| Compound | Symmetry | Case | Theory | Remark | Result | experiment |
|---|---|---|---|---|---|---|
| trigonal HfZrNbTe<sub>6</sub> | P3m1 | biaxial ε<sub>∥</sub> = -1.6%, (0001) plane | HSE06 | - | calculated band-gap energy 0.00 eV | - |
| monoclinic In<sub>2</sub>HgTe<sub>2</sub> | P2<sub>1</sub>/m | - | PET-OMat-S (machine-learned potential) | - | Voigt–Reuss–Hill shear modulus 7.00 GPa; Young's modulus E in the Hill approximation 18.92 GPa; Hill-averaged Poisson ratio 0.352; polycrystalline longitudinal elastic wave velocity v<sub>l</sub> 2.107 km/s; shear sound speed (polycrystalline) 1.008 km/s; θ<sub>D</sub> from the mean sound velocity 105.1 K | - |
| rhombohedral TiNb<sub>3</sub>C<sub>3</sub> | R3m | - | HSE06 | - | calculated band-gap energy 0.00 eV | - |
| FeCo2InGa3 | C2/m | - | SevenNet-l3i5 (machine-learned potential) | - | shear sound speed (polycrystalline) 2.401 km/s; θ<sub>D</sub> from the mean sound velocity 329.1 K | - |
| rhombohedral Y<sub>6</sub>MoO<sub>12</sub> | R-3 | applied [11-20]–[1-100] shear of +4.5% | r2SCAN | - | strain energy 5.218 meV per atom; shear stress 2.765 GPa | - |
| orthorhombic Sr<sub>2</sub>OI<sub>2</sub> | Ibam | biaxial ε<sub>∥</sub> = +1%, (100) plane | PET-OMat-S+D3(BJ) (machine-learned potential) | - | V/N 31.4 Å3/atom | unstrained Sr2OI2 (Ibam): volume 31.09 Å³/atom (173 K, diffraction) |
| tetragonal N | P4<sub>2</sub>/mnm | at 1 GPa | CHGNet 0.3.0+D3(BJ) (machine-learned potential) | doubtful: it relaxed to a cell whose proportions differ from the given one's by over 8%; without LO-TO splitting | top zone-centre optical mode 2400 cm⁻¹ | N2 (Pa-3) at ambient pressure: highest zone-centre phonon 2328 cm⁻¹ (Raman) |
| orthorhombic FeTaO<sub>4</sub> | F222 | - | r2SCAN+rVV10 | - | total magnetic moment per atom 0.00 Bohr magnetons per atom | - |